{"compound": "GaAl₂", "space_group": "Immm", "method": "DFT-r2SCAN", "calculated energy gap [eV]": 0.0}
{"compound": "Na₃AgI₄", "space_group": "P4̄3m", "method": "DFT-PBE", "calculated energy gap [eV]": 2.9}
{"compound": "Zr₂CN", "space_group": "P4/nmm", "system": "(100)-oriented surface, slab thickness = 9.8 Å", "method": "DFT-PBEsol", "calculated energy gap [eV]": 0.0}
{"compound": "TiVN₂", "space_group": "P4/mmm", "method": "DFT-PBEsol", "calculated energy gap [eV]": 0.0}
{"compound": "WS₂", "space_group": "P6₃/mmc", "system": "two-dimensional structure, 1L", "experiment": "WS2 (2H monolayer, P63/mmc): optical gap 2.02 eV (monolayer, film, 80 K, photoluminescence)", "method": "DFT-r2SCAN", "calculated energy gap [eV]": 2.1}
{"compound": "CdV₂O₆", "space_group": "C2/m", "system": "(010)-oriented surface, slab thickness = 5.4 Å", "method": "DFT-HSE06", "calculated energy gap [eV]": 4.2}
{"compound": "Pb₂ZrHfO₆", "space_group": "P4mm", "method": "DFT-HSE06", "calculated energy gap [eV]": 3.2}
{"compound": "α-SnS", "space_group": "Pnma", "system": "sheet, 1 layer", "experiment": "SnS (Pnma): optical gap 1.41 eV (film, 4 layers, 1.8 nm, optical absorbance)", "method": "rVV10", "calculated energy gap [eV]": 1.5}